First-principles data

When Ba$_{2}$AlNbO$_{6}$ (space group Fm$\bar{3}$m, no. 225) is calculated with r2SCAN meta-GGA, the density is 6.429 g cm⁻³, the average nearest-neighbor distance is 2.146 Å, the unit-cell edge length a is 7.973 Å and the average distance from Ba to its 12 nearest neighbors is 2.819 Å.

When BiSbSeTe$_{2}$ (space group P2/m, no. 10) (+1.5% uniaxial strain along [010]) is calculated with rVV10, the lowest zone-centre optic mode frequency (negative when imaginary) is 38.88 1/cm.

When MgTi$_{2}$Pd$_{3}$ (space group P4/mmm, no. 123) is calculated with DFT (PBEsol), the elastic stiffness constant C$_{33}$ is 207.6 GPa, the elastic stiffness constant C$_{44}$ is 77.98 GPa, the Drude plasma energy ħω_p averaged over directions is 4.789 eV, the ab-plane unscreened plasma frequency is 4.479 eV, the c-axis Drude plasma frequency is 5.357 eV and the directionally averaged resistivity–mean free path product is 8.933 10⁻¹⁶ Ω m².

We ran r2SCAN meta-GGA on CaMgS2 (space group Cmcm) and found that its calculated minimum direct band gap is 3.552 eV.

We ran BEEF-vdW on SrPtPdZn (space group R3m) and found that its cell volume per atom is 22.7 Å³ per atom.

When Rb2KInIBr3 (space group Pm) is calculated with DFT (PBEsol), the compression modulus is 15 GPa.

When CuIrNi$_{2}$Al$_{4}$ (space group Pmm2, no. 25) is calculated with HSEsol, the calculated energy band gap is 0.00 eV.

When scheelite-type BaWO$_{4}$ (at 1.5 GPa) is calculated with r2SCAN meta-GGA (remark: without LO-TO splitting), the maximum zone-center phonon frequency (no LO-TO splitting) is 942 1/cm. In the lab, BaWO4 (scheelite, I41/a) at ambient pressure shows a highest zone-centre phonon of 926 cm⁻¹ (single crystal, 300 K, Raman scattering).

We ran DFT-LDA on TiFe$_{2}$Co$_{2}$Au (space group Imm2, no. 44) (+1% biaxial strain in the (001) plane) (remark: doubtful) and found that its total magnetic moment per atom is 1.05 μ_B/atom.

We ran evGW@r²SCAN on Rb$_{2}$BeO$_{2}$ (space group I4/mmm, no. 139) (on the lattice of K2BeO2) and found that its calculated energy band gap is 6.12 eV.

When Au$_{3}$In (space group I4/mmm, no. 139) is calculated with optB88-vdW, the electronic DOS in a window of about ±0.2 eV centered on the Fermi energy is 0.332 states/eV per atom.

We ran DFT (PBEsol) on BaCu$_{3}$O$_{4}$ (space group Cmmm, no. 65) (+3% biaxial strain in the (010) plane) (remark: without LO-TO splitting) and found that its maximum zone-center phonon frequency (no LO-TO splitting) is 519 1/cm.